DFT results

bcc Na, at a pressure of 2 GPa by r²SCAN → V/N 31.3 Å³/atom; vs observed: Na (Im-3m) at ambient pressure: volume = 37.71 Å³/atom (5 K, diffraction)
α′-Ag₃In, at a pressure of 7.5 GPa by PET-OMAD-S (machine-learned potential) → V/N 16.6 Å³/atom; vs observed: Ag3In (Pm-3m) at ambient pressure: volume = 17.79 Å³/atom (diffraction)
Li₂CN₂ (I4/mmm), at a pressure of 9 GPa by PW91 → V/N 10.3 Å³/atom; vs observed: Li2CN2 (I4/mmm) at ambient pressure: volume = 11.78 Å³/atom (diffraction)
double perovskite Ba₂MgWO₆, at a pressure of 10 GPa by BLYP → V/N 13.2 Å³/atom; vs observed: Ba2MgWO6 (Fm-3m) at ambient pressure: volume = 13.32 Å³/atom (diffraction)
ordered In₀.₂₅Ga₀.₇₅P (P4̄m2) by DFT-LDA → V/N 20.8 Å³/atom
hexagonal CdTe (P6₃mc) by GGA-PBEsol → V/N 33.9 Å³/atom; vs observed: CdTe (F-43m): volume = 34.01 Å³/atom (diffraction)
ordered Na₀.₂₅Li₀.₇₅Cl (Pm3̄m) by PET-OMAD-S (machine-learned potential) → V/N 17.9 Å³/atom
B2 CoAl (Pm-3m), -2% uniaxial strain along [001] by EAM (force field) → V/N 10.8 Å³/atom